Calculations on a (112̄0)-oriented In₄AlP₃As₂ surface [R3m, No. 160] (4.2 Å thick film) with HSE03 yield a valence band maximum below the vacuum level of 5.7 eV.
Calculations on a (010)-oriented In₂GaAlAs₄ surface [Cm, No. 8] (6.2 Å thick film) with PBEsol yield a valence band maximum below the vacuum level of 5.1 eV.
With r²SCAN, we obtain for the (11-20) surface of CdMgTe2 [P3m1] (9.3 Å film) a valence band maximum below the vacuum level of 6.0 eV.
In the lab, CdF2 (Fm-3m) shows an ionisation energy of 11.7 eV (photoemission threshold, UPS). Calculations on a (111)-oriented fluorite CdF₂ surface [Fm3̄m, No. 225] (12.7 Å thick film) with HSE06@PBE yield a valence band maximum below the vacuum level of 10.0 eV.
Calculations on a (100)-oriented In₄AlP₅ surface [I4̄, No. 82] (9.3 Å thick film) with PBE yield a valence band maximum below the vacuum level of 4.4 eV.
Calculations on the (001) surface of TaNO [C2/m] (12.8 Å film) with PBE yield a valence band maximum below the vacuum level of 6.1 eV.
Calculations on a (100)-oriented InAlO₃ surface [C2/m, No. 12] (6.3 Å thick film) with WC yield a valence band maximum below the vacuum level of 6.8 eV.
Calculations on the (11-20) surface of LaYO3 [P3m1] (5.7 Å film) with PBEsol yield a valence band maximum below the vacuum level of 3.9 eV.
Calculations on the (110) surface of CdZnTe2 [I-42d] (4.5 Å film) with PBE+D3(BJ) yield a valence band maximum below the vacuum level of 5.4 eV.
With PBE, we obtain for a (001)-oriented CdAs surface [Pbca, No. 61] (4.1 Å thick film) a valence band maximum below the vacuum level of 4.6 eV.
Calculations on a (010)-oriented GaAl₃PAs₃ surface [Cm, No. 8] (4.0 Å thick film) with WC yield a valence band maximum below the vacuum level of 5.6 eV.
With WC, we obtain for a sheet of CdTeMoO6 [P-421m] (1 layer) a valence band maximum below the vacuum level of 7.9 eV.
With PBEsol, we obtain for the (001) face of high-temperature clinoenstatite (MgSiO₃) [C2/c, No. 15] (7.4 Å thick film) a valence band maximum below the vacuum level of 5.9 eV.
With PBEsol, we obtain for the (11-20) surface of PtCoOSe [R3m] (6.1 Å film) a valence band maximum below the vacuum level of 5.0 eV.
With HSE06, we obtain for a (010)-oriented Ge₂STe surface [Cm, No. 8] (8.1 Å thick film) a valence band maximum below the vacuum level of 5.3 eV.
With PBE, we obtain for a (101̄0)-oriented Sn₃SSe₂ surface [P3̄m1, No. 164] (14.4 Å thick film) a valence band maximum below the vacuum level of 4.4 eV.
With r2SCAN+D3(BJ)-ATM, we obtain for a (010)-oriented fergusonite YNbO₄ surface [C2/c, No. 15] (16.4 Å thick film) a valence band maximum below the vacuum level of 7.4 eV.
Calculations on the (11-20) surface of CuPt-ordered InAlP2 [R3m] (4.0 Å film) with PBE yield a valence band maximum below the vacuum level of 5.9 eV.
With r2SCAN+D4, we obtain for a (112̄0)-oriented anti-CdCl2-type Cs₂O surface (6.2 Å thick film) a valence band maximum below the vacuum level of 2.3 eV.
With HSE06@PBE, we obtain for a (112̄0)-oriented CaGaGeH surface [P3m1, No. 156] (10.4 Å thick film) a valence band maximum below the vacuum level of 4.3 eV.
In experiments on GaS (P63/mmc), the ionisation energy is 6.5 eV (ultraviolet photoemission in ultrahigh vacuum). Calculations on an atomically thin sheet of beta-GaS [P6₃/mmc, No. 194] (2-layer slab) with PBE+D3(BJ) yield a valence band maximum below the vacuum level of 5.9 eV.
Calculations on the (010) surface of Si2GeN4 [P21/m] (7.4 Å film) with HSE06 yield a valence band maximum below the vacuum level of 6.6 eV.
With PBEsol, we obtain for a (001)-oriented Sc₃Al₂N₅ surface [Immm, No. 71] (15.2 Å thick film) a valence band maximum below the vacuum level of 3.1 eV.
With PBEsol, we obtain for the (010) surface of Ga2GeSiO7 [Cm] (4.1 Å film) a valence band maximum below the vacuum level of 6.4 eV.